Computed values

DFT (LDA) run on MgAgZn2 [I4/mmm] finished: volume = 15.0 A^3/atom
OFR2 run on MgScInAl [Pmmm] finished: volume = 19.8 A^3/atom
DFT-PBEsol run on chalcopyrite AgAlSe2, +2% axial strain in the [001] direction finished: volume = 24.1 A^3/atom [expt.: unstrained AgAlSe2 (I-42d): volume 23.83 Å³/atom (diffraction)]
DFT-HSE06 run on CaPdNiP2 [I-4m2], +1.2% axial strain in the [001] direction finished: volume = 15.4 A^3/atom
vdW-DF3-opt2 run on PdGe [P213], at 15 GPa finished: volume = 14.5 A^3/atom [expt.: PdGe (Pnma) at ambient pressure: volume 15.75 Å³/atom (diffraction)]
rev-vdW-DF2 run on SrMg2Sn2 [I4/mmm], -1.2% axial strain in the [110] direction finished: volume = 27.8 A^3/atom
DFT-PBEsol run on CsTaTeO6 [P312] finished: volume = 18.1 A^3/atom
PET-OMat-S (machine-learned potential) run on Na2TlPSe4 [I-42m] finished: volume = 29.5 A^3/atom
DFT-r2SCAN run on LiMgAgTe2 [I-4m2] finished: volume = 28.2 A^3/atom
PET-OMat-S+D3(BJ) (machine-learned potential) run on Ba2AlNbO6 [Fm-3m], -1.2% axial strain in the [111] direction finished: volume = 12.8 A^3/atom
r²SCAN+rVV10 run on Ga2AlB2N5 [Imm2], at a pressure of 2 GPa finished: volume = 8.7 A^3/atom
PET-OMAD-S (machine-learned potential) run on Sn2BO3Br [P321] finished: volume = 19.0 A^3/atom
DFT-PBEsol run on Li2GeF6 [P-31m] finished: volume = 9.8 A^3/atom [expt.: Li2GeF6 (P321): volume 10.48 Å³/atom (diffraction)]
DFT-r2SCAN run on half-Heusler TiCoSb [F-43m], -0.75% biaxial strain in the (001) plane finished: volume = 16.5 A^3/atom
DFT-HSE06 run on MgCaTe2 [P4/mmm] finished: volume = 29.5 A^3/atom
DFT-HSE06 run on SrCa3Zn6Ga2 [R3m] finished: volume = 21.3 A^3/atom